First-principles data

[vdW-DF] rock-salt VC: atomic volume = 9 A^3/atom [measured: volume 9.14 Å³/atom (diffraction)]
[BLYP] AlVO4 [Cmcm]: atomic volume = 12 A^3/atom
[MACE-MPA-0 (machine-learned potential)] rhombohedral NiCo2HfO6 [No. 146], +1.6% equibiaxial strain in (0001): atomic volume = 11 A^3/atom
[HSE06] stannite Cu2CdSiTe4: atomic volume = 28 A^3/atom